Computed values

tetragonal ZrTiO4 (I-4m2), +1.5% biaxial strain in the (001) plane | GLLB-SC | theoretical Eg: 4.18 eV; vs experimental value: unstrained ZrTiO4 (alloy, Pbcn): band gap 3.65 eV (diffuse reflectance at room temperature)
hexagonal HfZrN2 (P-6m2), -3.6% biaxial strain in the (0001) plane, other dimensions held | LDA+SOC | DOS near EF (about ±0.2 eV): 0.264 states/eV per atom
orthorhombic KY2CuS4 (Cmcm), -1% biaxial strain in the (001) plane | DFT-PBEsol | electron band mass: 0.71 m_0
tetragonal Pb3Sn2Se2Te3 (I4mm) | DFT-PBE (remark: doubtful: the gap is so narrow that the bands may be inverted) | electron band mass: 0.24 m_0
monoclinic VPO5 (C2/m) | DFT-PBEsol | shortest distance between vanadium and a neighbouring atom: 1.567 Å
hexagonal Au2AgBi (P-6m2) | DFT-PBEsol | formation energy: 0.08 eV atom⁻¹
tetragonal ThNi2Si2 (I4/mmm) | AM05 | DOS near EF (about ±0.2 eV): 0.551 states/eV per atom
tetragonal YTaCu2Si4 (P4mm) | optB88-vdW | formation energy: -0.28 eV atom⁻¹
tetragonal Cu2ScN2I (I-4m2) | DFT-PBEsol | formation energy: -0.40 eV atom⁻¹
hexagonal LiCl (P63mc) | PET-OMAD-S+D3(BJ) (machine-learned potential) | mean atomic volume: 19.2 Å³/atom; vs experimental value: LiCl (Fm-3m): volume 17.00 Å³/atom (diffraction)
rhombohedral Ti2Nb2VN5 (R3m), +1.5% biaxial strain in the (0001) plane | DFT (r2SCAN) | mean atomic volume: 10.1 Å³/atom
Sn4AsF4Cl (Cm) | MS2 (remark: doubtful: it includes the strain energy of another functional's geometry) | formation energy: -1.27 eV atom⁻¹
tetragonal BaCaZr2O6 (P4/mmm) | DFT (r2SCAN) | theoretical Eg: 3.81 eV
orthorhombic GaAl2N3 (Cmc21) | DFT-PBE | low-frequency dielectric constant: 9.4
hexagonal TiMoN2 (P-6m2), +1.5% uniaxial strain along [0001], other dimensions held | DFT-PBE | DOS near EF (about ±0.2 eV): 0.459 states/eV per atom | elastic strain energy: 4.573 meV atom⁻¹ | applied uniaxial stress (σ > 0 for tension): 10.04 GPa
trigonal Au5Ag6In3 (P3m1) | DFT-PBEsol | mean atomic volume: 18.0 Å³/atom
orthorhombic Ti2OTeCl2 (Pmm2), on the lattice of Cr2OTeCl2 | rev-vdW-DF2 | total magnetic moment per atom: 0.19 Bohr magnetons per atom
Ti2Ir3Pt3B2 (P4mm) | DFT-PBEsol (remark: doubtful: it includes the strain energy of another functional's geometry) | formation energy: -0.40 eV atom⁻¹
hexagonal InAlO3 (P63/mmc) | PET-OMat-S (machine-learned potential) (remark: without LO-TO splitting) | ω_max(Γ): 746 cm^-1
hexagonal LaAgCu (P-6m2) | DFT (r2SCAN) (remark: doubtful: it includes the strain energy of another functional's geometry) | formation energy: -0.23 eV atom⁻¹
orthorhombic RuV2WO10 (Pmn21), +3% biaxial strain in the (001) plane, other dimensions held | DFT-PBE (remark: doubtful: the average over energy may be far from the value at the Fermi level itself, and can even change the other way) | DOS near EF (about ±0.4 eV): 0.276 states/eV per atom
rhombohedral KBiF4 (R-3m) | DFT-PBEsol | lowest q = 0 optical phonon frequency ν_opt (minus sign if imaginary): 69.19 cm^-1
trigonal MoNb5CN5 (P3m1), at 8 GPa | DFT (r2SCAN) | lattice constant a: 3.093 Å | length of lattice vector c: 15.18 Å | mass per unit volume: 8.482 g/cm³ | mean nearest-neighbour distance: 2.174 Å | mean distance between the molybdenum site and the 6 closest atoms: 2.176 Å
tetragonal TiPdSi2 (P4/mmm) | DFT-PBE | formation energy: -0.50 eV atom⁻¹
orthorhombic CdZnSSe (Pmm2), +2% biaxial strain in the (010) plane, other dimensions held | DFT (LDA) | elastic strain energy: 8.464 meV atom⁻¹ | mean in-plane stress σ∥ (positive = tensile): 2.793 GPa
B1 LiBr | DFT-PBE | theoretical Eg: 5.16 eV; vs experimental value: band gap 7.6 eV (NaCl structure)
orthorhombic TaNb3C4 (Pmm2) | MACE-MPA-0 (machine-learned potential) | lowest q = 0 optical phonon frequency ν_opt (minus sign if imaginary): 78.08 cm^-1
cubic perovskite CsMgF3 | r²SCAN+D3(BJ)-ATM (remark: without LO-TO splitting) | ω_max(Γ): 311 cm^-1
tetragonal GeSi3 (P-4m2) | GFN1-xTB (tight binding) | lowest q = 0 optical phonon frequency ν_opt (minus sign if imaginary): 100.4 cm^-1
monoclinic LiCuAg6O4 (C2), +2% biaxial strain in the (010) plane | DFT-PBE | maximum first-shell bond length around oxygen: 2.170 Å | out-of-plane strain normal to (010): -2.858 %
cubic BaZrO3 (Pm-3m), at 3 GPa | DFT-PBEsol | mean atomic volume: 14.6 Å³/atom; vs experimental value: BaZrO3 (Pm-3m) at ambient pressure: volume 14.73 Å³/atom (diffraction)
Al5P3As2 (R3m), -1% uniaxial strain along [0001] | DFT-PBE | elastic strain energy: 0.938 meV atom⁻¹ | applied uniaxial stress (σ > 0 for tension): -1.371 GPa